DFT results

1. ordered W<sub>0.75</sub>Mo<sub>0.25</sub>S<sub>2</sub> in No. 25, neutral vacant tungsten site (site 3 of 3), simulation box of 24 atoms: PBE+D3(BJ) (remark: doubtful: the moment doesn't fit the electron count, so bands are partly filled on this k-mesh) calculated E<sub>gap</sub> (HOMO-LUMO) 0.000 eV
2. ordered HfSSe<sub>0.5</sub>Te<sub>0.5</sub> in No. 156, neutral interstitial lithium atom, 24-atom host supercell, chemical potentials taken from the elemental phases: DFT-LDA (remark: doubtful: it includes the strain energy of another functional's geometry) energy of formation -1.50 eV
3. LaLuO3 in Pnma, (100) surface, 5.9 Å film: DFT (PBE) calculated band gap 2.92 eV; vs measured: bulk LaLuO3 (perovskite, Pnma): optical gap 5.6 eV
4. (010)-oriented WMoO<sub>5</sub> surface in No. 38, 3.7 Å thin film: r2SCAN meta-GGA (remark: doubtful: it includes the strain energy of another functional's geometry) surface energy 0.64 J/m2
5. (0001)-oriented AgCu<sub>3</sub>O<sub>2</sub> surface in No. 166, 9.2 Å thin film: DFT (PBE) valence band maximum below the vacuum level 5.36 eV
6. dimanganese antimonide (Mn<sub>2</sub>Sb) in No. 129: PET-OMat-S (machine-learned potential) (remark: not the ground state) formation energy per atom 0.06 eV per atom; vs measured: formation enthalpy -27 kJ/mol (give or take 0.015, at 298 K, by direct synthesis calorimetry)
7. Pt2GeSi in P21/m: DFT (PBE) (remark: doubtful: it includes the strain energy of another functional's geometry) formation energy per atom -0.56 eV per atom
8. (100)-oriented ordered Sc<sub>0.75</sub>Al<sub>0.25</sub>N surface in No. 139, 4.4 Å thin film: r2SCAN meta-GGA (remark: doubtful: it includes the strain energy of another functional's geometry) surface energy 1.15 J/m2
9. (110)-oriented NaAuPb surface in No. 69, 4.9 Å thin film: optB88-vdW work function 3.64 eV
10. Ag in Fm-3m: DFT (PBE) D(E) averaged from about 0.2 eV below to about 0.2 eV above E<sub>F</sub> 0.276 states/eV per atom, mean magnitude of the group velocity on the Fermi surface 13.88 10⁵ m/s
11. (11-20)-oriented Zr<sub>2</sub>Rh<sub>2</sub>BiSb surface in No. 160, 4.5 Å thin film: DFT (PBE) mean distance to the closest neighbouring atom 2.568 Å, film thickness measured between the outermost atomic centers 2.958 Å, minimum interatomic distance 2.455 Å
12. Ge2SiN4 in Cc, neutral N vacancy (site 2 of 4), 28-atom cell: DFT (PBEsol) (remark: doubtful: the moment doesn't fit the electron count, so bands are partly filled on this k-mesh) total magnetization of the cell 0.899 Bohr magnetons, largest on-site spin moment 0.077 Bohr magnetons
13. ordered Ca<sub>3</sub>Si<sub>0.5</sub>Ge<sub>0.5</sub>N in No. 225: PET-OMat-S (machine-learned potential) formation energy per atom -0.70 eV per atom
14. Ga in Cmce, (001) surface, 11.6 Å film: DFT (PBE) surface energy 0.55 J/m2; vs measured: Ga (Cmce): mean surface energy 0.77 J/m² (293 K)
15. (11-20)-oriented CSi<sub>3</sub> surface in No. 160, 9.9 Å thin film: DFT (PBEsol) work function 4.75 eV
16. L12 Fe3Pt in Pm-3m, (111) surface, 6.4 Å film: DFT (PBEsol) D(E) averaged from about 0.2 eV below to about 0.2 eV above E<sub>F</sub> 1.315 states/eV per atom, DOS spin polarization near E<sub>F</sub> -63.74 %, largest on-site spin moment 2.801 Bohr magnetons
17. Mo<sub>3</sub>Al<sub>8</sub> in No. 12, neutral vacant molybdenum site (11-fold site), simulation box of 33 atoms: r2SCAN meta-GGA avg. 1NN radial relaxation around the defect (+ outward, − inward) -0.004 Å, maximum displacement of a host atom from its unrelaxed position 0.188 Å
18. Ba2SnAs2 in Cmc21: PET-MAD-S 1.6 (machine-learned potential) volume per atom 33.3 Å3/atom
19. (11-20)-oriented Al<sub>2</sub>CS surface in No. 160, 6.9 Å thin film: r2SCAN meta-GGA E<sub>vac</sub> − E<sub>CBM</sub> 3.59 eV
20. ordered Si<sub>0.5</sub>Ge<sub>0.5</sub>O<sub>2</sub> in No. 216: DFT (PBE) (remark: doubtful: it includes the strain energy of another functional's geometry) energy of mixing ΔE<sub>mix</sub> (reference states: SiO<sub>2</sub> and GeO<sub>2</sub>, both in space group Fd-3m) 5.558 meV/atom
21. Ca<sub>6</sub>AsNSb<sub>2</sub> in No. 225: DFT (PBE) m<sub>h</sub>* (harmonic average over directions) 0.163 mₑ
22. zinc blende gallium arsenide in No. 216, neutral arsenic on the gallium site, Ga-rich case, periodic cell with 32 atoms: DFT-LDA energy of formation 2.83 eV
23. (010)-oriented Zn<sub>3</sub>S<sub>2</sub>Se surface in No. 44, 11.6 Å thin film: HSE06@PBE calculated direct band gap 3.096 eV
24. ordered Hg<sub>0.5</sub>Zn<sub>0.5</sub>Se<sub>0.5</sub>S<sub>0.5</sub> in No. 156: r²SCAN+D3(BJ) volume per atom 23.8 Å3/atom
25. InScGa2O6 in R3: DFT (PBE) (remark: doubtful: it includes the strain energy of another functional's geometry) energy of mixing ΔE<sub>mix</sub> (reference states: InGa<sub>3</sub>O<sub>6</sub> and InSc<sub>3</sub>O<sub>6</sub>, both in space group R3) 8.055 meV/atom
26. ordered W<sub>0.5</sub>Mo<sub>0.5</sub>O<sub>3</sub> in No. 4: DFT (PBEsol) volume per atom 13.7 Å3/atom
27. CdI2-type platinum dioxide, sheet, thickness of 3 layers: r2SCAN meta-GGA m<sub>h</sub>* (harmonic average over directions) 2.052 mₑ
28. Sn2PtSSe5 in Cm: PBE+D3(BJ) Voigt–Reuss–Hill shear modulus 20.56 GPa, modulus of elasticity (Hill average) 51.84 GPa, Poisson's ratio from the Hill-averaged bulk and shear moduli 0.261
29. ordered In<sub>0.75</sub>Ga<sub>0.25</sub>P in No. 160: DFT (PBEsol) unit-cell edge length a 4.080 Å, unit-cell parameter c 40.07 Å
30. (0001)-oriented hcp ruthenium surface in No. 194, 4.3 Å thin film: DFT (PBE) D(E) averaged from about 0.2 eV below to about 0.2 eV above E<sub>F</sub> 1.419 states/eV per atom
31. (11-20)-oriented Bi<sub>3</sub>Se<sub>2</sub>S surface in No. 164, 4.5 Å thin film: DFT (PBEsol) surface energy 0.31 J/m2
32. K4ZnPAs in R3m, (11-20) surface, 5.6 Å film: PW91 valence band maximum below the vacuum level 1.60 eV